orthorhombic BeHg3Se2Te2 in Pmm2; GAM; calculated energy gap between occupied and unoccupied states 0.000 eV
Sr2GeTe4 in Ama2, neutral Te vacancy (site 2 of 3), 28-atom cell; DFT-HSE06; calculated largest Eg near the Fermi energy 1.069 eV; calculated energy gap between occupied and unoccupied states 1.069 eV
monoclinic In4SnO8 in C2/m, neutral In-site vacancy (4-fold site), simulation box of 26 atoms; revPBE0; calculated energy gap between occupied and unoccupied states 2.717 eV; total magnetization of the cell 3 Bohr magnetons; maximum site-projected spin moment 0.768 Bohr magnetons
Mg4CdZn3O8 in P3m1; DFT-r2SCAN; cell parameter a 3.286 Å; c 21.09 Å
InGaS2 in P63mc, sheet, 1 layer; r2SCAN+D3(BJ) (remark: doubtful); E_vac − E_VBM 6.8 eV
tetragonal Mg3Sc12Zr in P4/mmm, Cd substitutional on Sc (site 2 of 5), 1 of 24 replaced; N12 (remark: doubtful: it includes the strain energy of another functional's geometry); substitution energy E_sub 0.1 eV
cubic Ra2ScSbO6 in Fm-3m, Ti substitutional on Sc, 1 of 4 replaced; DFT-r2SCAN; cell parameter a 8.325 Å; mean dopant-site bond length (CN = 6) 2.038 Å; volume change per atom 0.028 %
tetragonal uranium oxysulfide in P4/nmm, As substitutional on S, 1 of 8 replaced; DFT-HSE06 (remark: doubtful: it includes the strain energy of another functional's geometry); substitution energy E_sub 3.2 eV
plattnerite (lead dioxide), Mg substitutional on Pb, with 12.5% magnesium; DFT-HSE06; calculated largest Eg near the Fermi energy 0.387 eV; calculated energy gap between occupied and unoccupied states 0.387 eV; total magnetization of the cell 2 Bohr magnetons; maximum site-projected spin moment 0.869 Bohr magnetons; vs measured: undoped PbO2 (β, P42/mnm): optical gap = 1.7 eV
orthorhombic Fe5Pt4Ni in Pmmm, (110) surface, 4.3 Å thin film; DFT-HSE06; calculated energy band gap 0.0 eV
Ga2AlN3 in Pm, neutral N vacancy (site 4 of 6), 48-atom cell; HISS; calculated largest Eg near the Fermi energy 2.546 eV; calculated energy gap between occupied and unoccupied states 0.962 eV; total magnetization of the cell 1 Bohr magnetons; maximum site-projected spin moment 0.105 Bohr magnetons; vs measured: Ga2AlN3 (alloy, P63mc): band gap = 4.09 eV (film, photoluminescence peak)
rhombohedral TiTaC in R3m, neutral Ti on the Ta site (site 1 of 2), simulation box of 24 atoms; DFT-r2SCAN; average DOS within approximately ±0.4 eV of the Fermi level 0.600 states/eV per atom
monoclinic CsRbO2Cl in Cm, (010) surface, 9.7 Å thin film; MACE-MPA-0 (machine-learned potential); surface energy per unit area 0.2 J m⁻²
monoclinic ordered GaP0.5Sb0.5 in C2/m; OFR2; average DOS within approximately ±0.2 eV of the Fermi level 0.422 states/eV per atom; ⟨vF⟩ 8.943 10⁵ m/s
La4SbTe7 in P-4m2, neutral Te vacancy (site 3 of 5), 24-atom cell; DFT-r2SCAN; mean outward displacement of first-shell atoms from the defect site 0.008 Å; largest displacement of a host atom 0.060 Å
AlB2-type ytterbium diboride, C substitutional on B, 1 of 36 replaced; MS-PBEl; average DOS within approximately ±0.4 eV of the Fermi level 0.295 states/eV per atom
Ta2O5 in Cmmm, Ce substituting for Ta, 1 in 12; DFT-HSE06 (remark: doubtful: it includes the strain energy of another functional's geometry); substitution energy E_sub 2.4 eV
tetragonal ZrTa5Nb4 in P4/mmm; DFT-r2SCAN; cell volume per atom 19 A^3/atom
NaLiAl2Se4 in I-4; rSCAN; cell volume per atom 25 A^3/atom
tetragonal Ti5WCo4 in P4/mmm; DFT-PBEsol; cell volume per atom 13 A^3/atom
monoclinic Pb4SnSe4Te in Cm, (010) surface, 8.7 Å thin film; DFT (LDA); E_vac − E_VBM 4.8 eV
monoclinic RuInI6 in C2, 2D form, 2-layer; BEEF-vdW; work function φ 5.8 eV
tetragonal ordered Hf0.5Ti1.5CN in P4mm, Mn substitutional on Ti (site 1 of 3), 1 of 12 replaced; HISS; total magnetization of the cell 3.948 Bohr magnetons; maximum site-projected spin moment 4.252 Bohr magnetons
tetragonal ZrAgAl in I4mm; DFT-PBEsol (remark: without LO-TO splitting); maximum zone-center phonon frequency (no LO-TO splitting) 280 1/cm